[r2SCAN+U] monoclinic La2Ni2O5 (C2/c): net magnetization = 0.00 μB/atom
[r²SCAN] half-Heusler MgCuBi: net magnetization = 0.00 μB/atom
[r²SCAN] tetragonal BaYCuFeO5 (P4mm): net magnetization = 0.00 μB/atom
[r²SCAN] rhombohedral HgCd2O3 (R-3m): net magnetization = 0.00 μB/atom
[r²SCAN] tetragonal MnNi6Al (P4/mmm): net magnetization = 0.81 μB/atom [experimental value: Mn0.5Al0.5Ni3 (alloy, Pm-3m): saturation moment per atom 0.465 μB (Spontaneous magnetisation extrapolated to 0 K)]
[r²SCAN] rhombohedral Ca7Hf(BO3)6 (R-3): net magnetization = 0.00 μB/atom
[r²SCAN] tetragonal spinel manganese(II,III) oxide: net magnetization = 0.00 μB/atom [experimental value: saturation moment per atom 0.264 μB (body-centred tetragonal)]
[r²SCAN] Ca3CoRhO6 (R-3c) (remark: the magnetic order is undecided): net magnetization = 0.36 μB/atom [experimental value: saturation moment per atom 0.3636 μB (in a saturating field, field-induced saturation magnetisation)]
[r2SCAN+rVV10] sulvanite-type copper tantalum telluride: net magnetization = 0.00 μB/atom
[r2SCAN+rVV10] orthorhombic TiP2S6 (Fdd2): net magnetization = 0.00 μB/atom
[r²SCAN] cubic barium stannate: net magnetization = 0.00 μB/atom
[PBEsol] Ta4AlC3 (P63/mmc): net magnetization = 0.00 μB/atom
[vdW-DF-cx] trigonal NdRuCl (P-3m1) (remark: 4f moments left out): net magnetization = 0.00 μB/atom
[r²SCAN] triclinic PtSi3P2 (P1): net magnetization = 0.00 μB/atom
[r²SCAN] LaAlH6 (R-3m): net magnetization = 0.00 μB/atom
[PBEsol] hexagonal LiRh (P-6m2): net magnetization = 0.00 μB/atom
[r²SCAN] monoclinic GdAsO3 (P21/c) (remark: the magnetic order is undecided): net magnetization = 1.40 μB/atom
[HSE06] tetragonal Ca2PbSnTe4 (I-4m2): net magnetization = 0.00 μB/atom
[r²SCAN] Y12Co6Cu (Im-3): net magnetization = 0.13 μB/atom
[r2SCAN+rVV10] orthorhombic Y2SiSe (Cmcm): net magnetization = 0.00 μB/atom
[r²SCAN] orthorhombic Th5AsS4 (Immm): net magnetization = 0.00 μB/atom
[r²SCAN] trigonal BaMg2(PO4)2 (P-3): net magnetization = 0.00 μB/atom
[r2SCAN+rVV10] SrSi7N10 (Pc): net magnetization = 0.00 μB/atom
[r²SCAN] hexagonal ThIr3Ga2 (P6/mmm): net magnetization = 0.00 μB/atom